Calculated properties

Calculations on trigonal H$_{2}$Sb$_{2}$TiO$_{6}$ (space group P$\bar{3}$m1) with LDA+U yield a hole mass (harmonic mean over directions) of 2.319 m_e.
With rev-vdW-DF2, we obtain for trigonal GaBNP (space group P3m1) (at 0.5 GPa) a volume of 13.2 Å³ per atom.
Calculations on Pb2AsNbO6 (space group Pmm2) with DFT (PBE) yield an energy of formation of -1.61 eV per atom.
Calculations on tetragonal ordered InP$_{0.5}$As$_{0.5}$ (space group P$\bar{4}$m2) (+2.25% uniaxial strain along [001]) with revPBE+D3(BJ) yield a lowest optical phonon at the zone centre (negative if imaginary) of 50.86 cm⁻¹.
Calculations on a two-dimensional structure of PtSe$_{2}$ (+1% uniaxial strain in its plane, at right angles to a shortest lattice vector) with HSEsol yield a calculated smallest direct gap of 2.151 eV.
With DFT-LDA, we obtain for orthorhombic Rb$_{2}$PdTe$_{2}$ (space group Immm) (-1.5% biaxial strain in the (001) plane) a longest distance from Pd to its first shell of neighbours of 2.598 Å and a strain normal to the (001) plane of 1.046 %.
Calculations on monoclinic NiPS$_{3}$ (space group C2/m) (+3% uniaxial strain along [100], other dimensions held) with PBE+D3(BJ) (remark: not the ground state) yield a net moment of 0.39 μB per atom.
With r2SCAN meta-GGA, we obtain for monoclinic Zr$_{2}$TiPtSi$_{4}$ (space group Pm) (-3% biaxial strain in the (001) plane) a volume of 16.4 Å³ per atom.
With DFT (PBEsol), we obtain for tetragonal TiCrC$_{2}$ (space group P4/mmm) (on the lattice of TiNbC2) a mean distance to the nearest neighbour of 2.182 Å and a mean distance from the Cr site to its 6 nearest neighbours of 2.190 Å.
Calculations on a sheet of YCl3 with WC (remark: doubtful: it includes the strain energy of another functional's geometry) yield an energy of formation of -2.36 eV per atom.
Experiment gives CaTiO3 (orthorhombic perovskite, Pnma) a smallest direct gap of 3.5 eV (Gamma-Gamma, approximate). Calculations on CaTiO3 (space group P4mm) with HSEsol yield a calculated smallest direct gap of 4.545 eV.
With DFT (PBE), we obtain for rhombohedral GeSiCSn (space group R3m) (+2.4% biaxial strain in the (10-10) plane) a strain normal to the (10-10) plane of -1.799 %.
With optB88-vdW, we obtain for NaNbO2S (space group P4/mmm) (at 20 GPa) a hole mass (harmonic mean over directions) of 0.208 m_e.
With DFT (PBEsol), we obtain for CuGa2SnN4 (space group P-6m2) a density of 6.502 g/cm³, a mean distance to the nearest neighbour of 1.981 Å, a lattice constant a of 3.373 Å, a lattice constant c of 9.791 Å and a mean distance from the Sn site to its 5 nearest neighbours of 2.098 Å.
With r2SCAN meta-GGA, we obtain for MgBa2TeO6 (space group Fm-3m) a calculated smallest direct gap of 2.906 eV.
Calculations on trigonal ScLuO$_{3}$ (space group P3m1) (+2.4% biaxial strain in the (0001) plane, other dimensions held) with MS2 yield a calculated band gap of 3.83 eV.
With GFN1-xTB (tight binding), we obtain for cubic NiSi$_{2}$ (space group Fm$\bar{3}$m) a lowest optical phonon at the zone centre (negative if imaginary) of 175.5 cm⁻¹.
In experiments on unstrained TiO2 (P42/mnm), the volume is 10.41 Å³/atom (diffraction). Calculations on rutile (TiO$_{2}$) (-1% uniaxial strain along [100]) with CHGNet 0.3.0 (machine-learned potential) yield a volume of 10.7 Å³ per atom.
Calculations on rhombohedral Gd$_{2}$SeP (space group R$\bar{3}$m) (+1% biaxial strain in the (0001) plane) with PET-OMat-S (machine-learned potential) yield an energy relative to the unstrained cell of 1.770 meV/atom and a mean in-plane stress, positive in tension of 1.160 GPa.
With r2SCAN meta-GGA, we obtain for orthorhombic HfGeO$_{4}$ (space group Cmmm) a mean electron mass of 0.37 electron masses.
Calculations on monoclinic MoCrC$_{2}$S$_{2}$ (space group P2/m) with PET-OMat-S (machine-learned potential) yield an energy of formation of 0.52 eV per atom.
With MACE-MPA-0 (machine-learned potential), we obtain for orthorhombic ordered Si$_{0.5}$Ge$_{0.5}$ (space group Pmma) (+2.4% biaxial strain in the (100) plane, other dimensions held) an energy relative to the unstrained cell of 13.65 meV/atom and a mean in-plane stress, positive in tension of 3.941 GPa.
With revPBE, we obtain for monoclinic WMo$_{6}$CrN$_{8}$ (space group Pm) (+2% biaxial strain in the (001) plane) a calculated band gap of 0.00 eV.
As measured, unstrained SiC (cubic, F-43m) has a smallest direct gap of 6.0 eV (300 K). Calculations on 4H-SiC (space group P63mc) (+1% uniaxial strain along [0001]) with HSE06 hybrid DFT yield a calculated smallest direct gap of 4.390 eV.